GFN1-xTB (tight binding) predicts that tungsten disulfide [P2₁/c] (-2% uniaxial strain along [001]) has an electronic density of states near the Fermi level (within about 0.4 eV) of 0.220 states/eV per atom, an energy relative to the unstrained structure of 3.558 meV/atom and an axial stress under uniaxial loading (tensile positive) of -3.642 GPa.
PBEsol predicts that ordered Hf₀.₅Zr₀.₅Mo₂ [F-43m] (at 10 GPa) has a cell volume per atom of 16.9 A^3/atom.
r2SCAN predicts that zirconium dioxide [Pca2₁] (+2% biaxial strain in the (001) plane) (remark: doubtful) has an effective mass of electrons of 2.34 m_0.
r2SCAN predicts that rutile WO2 [P42/mnm] has an electronic density of states near the Fermi level (within about 0.2 eV) of 0.245 states/eV per atom.
PBEsol gives yttrium scandate [P3m1] a computed lowest direct bandgap of 4.026 eV.
PBEsol gives ordered Sn₀.₅Si₀.₅O₂ [P2] an effective mass of electrons of 0.46 m_0.
PBE+D3(BJ) predicts that CuTe₂Br [P2₁/c] has a mass per unit volume of 6.020 g/cm^3, an average nearest-neighbor distance ⟨dNN⟩ of 2.507 Å, an a of 8.410 Å, a unit-cell edge length b of 4.788 Å, a lattice parameter c of 12.25 Å and a lattice angle β of the conventional cell of 116.9 degrees. As measured, it has a = 8.345, b = 4.928, c = 15.733 Å (single crystal, 293 K, single-crystal X-ray diffraction, on the paper's own axes).
CHGNet 0.3.0 (machine-learned potential) predicts that Ag₄Cs₂Cl₄IBr [Pm] (-2.4% uniaxial strain along [001], other dimensions held) has an energy relative to the unstrained structure of 0.401 meV/atom and an axial stress under uniaxial loading (tensile positive) of -0.157 GPa.
PBE gives RuZrSr₂O₆ [P4/mbm] an E_f of -2.55 eV per atom.
PBE predicts that Zr3Ti3WN7 [Cm] has a cell volume per atom of 10.8 A^3/atom.
PBEsol+D3(BJ) predicts that AlB₃N₄ [P-43m] (+3% uniaxial strain along [111]) has a cell volume per atom of 7.0 A^3/atom.
MACE-MPA-0 (machine-learned potential) predicts that SnCuBaO₄ [I4mm] (remark: without LO-TO splitting) has a highest optical phonon frequency at Γ of 565 1/cm.